Computed values

Task: estimate the GGA-PBEsol result for Mn6SiSnC2 (P4/mmm) (on the lattice of Mn6GaSnC2).
Answer: net magnetic moment 0.58 μB/atom

Q: What does LAK give for VHfO4 (P21/c) (on the lattice of TiVO4)?
A: The net magnetic moment is 0.17 μB/atom.

Q: What does PBE+U give for SnGd2Ge6 (C2/m)?
A: The net magnetic moment is 0.00 μB/atom.

Task: estimate the PBE+D2 result for FeMnTi2 (P4/mmm) (+1.5% biaxial strain in the (001) plane).
Answer: net magnetic moment 0.14 μB/atom

Q: What does GGA-PBEsol give for Ni5Co3B4 (Amm2)?
A: The net magnetic moment is 0.15 μB/atom.

Task: estimate the PBE+U result for Gd2Cr3Co14 (R-3m).
Answer: net magnetic moment 0.08 μB/atom

Task: estimate the HSE06 result for WVO5 (Pmn21).
Answer: net magnetic moment 0.14 μB/atom

Task: estimate the GGA-PBE result for Pd2CeP2 (I4/mmm).
Answer: net magnetic moment 0.10 μB/atom
Experimentally, it has a saturation moment per atom of 0.328 μB (ThCr2Si2-type tetragonal, single crystal, 2 K, SQUID magnetization).

Q: What does optB86b-vdW give for α-VSr2O4 (-0.75% biaxial strain in the (110) plane)?
A: The net magnetic moment is 0.12 μB/atom.

Q: What does GGA-PBEsol give for NiFeB8 (C2/m)?
A: The net magnetic moment is 0.10 μB/atom.

Q: What does r²SCAN give for MoAg3 (Fm-3m) (remark: not the ground state; doubtful: the cell isn't fully relaxed)?
A: The net magnetic moment is 0.03 μB/atom.

Task: estimate the GGA-PBEsol result for NiCoFe2 (R-3m).
Answer: net magnetic moment 1.73 μB/atom